Calculated properties

Cd4 S1 Se1 Te2 (Cm, #8) | Stillinger-Weber (force field) | volume: 29.9 Å³/atom
Bi1 K2 Sb1 Te4 (C2/m, #12) | DFT (PBEsol) | volume: 35.3 Å³/atom
L12 LaSn3 (Pm-3m, #221) | DFT (PBEsol) | volume: 26.5 Å³/atom; vs experiment: volume = 27.34 Å³/atom (diffraction)
AlInN2 (P4/mmm) | PET-OMat-S (machine-learned potential) | volume: 11.0 Å³/atom
magnesium zinc oxide Mg4ZnO5 (C2/m, #12) | DFT (PBEsol) | volume: 9.4 Å³/atom
scandium titanium nitride Sc3TiN4 (Pm-3m, #221) | DFT (LDA) | volume: 10.3 Å³/atom
C1 Hf4 N3 (C2/m, #12) | DFT (r2SCAN) | volume: 11.7 Å³/atom
zinc selenide ZnSe (P4/nmm, #129) | PBE+D3(BJ) | volume: 21.6 Å³/atom; vs experiment: ZnSe (F-43m): volume = 22.76 Å³/atom (diffraction)
IrCo3 intermetallic (P-6m2, #187) | PET-OMat-S (machine-learned potential) | volume: 12.1 Å³/atom
cadmium chloride CdCl2 (R-3m, #166) | CHGNet 0.3.0+D3(BJ) (machine-learned potential) | volume: 25.9 Å³/atom; vs experiment: volume = 24.94 Å³/atom (diffraction)
PdAg3 intermetallic (P-6m2, #187) | DFT (PBEsol) | volume: 16.0 Å³/atom
Mg2GeSe4 (C2) | optB88-vdW | volume: 27.0 Å³/atom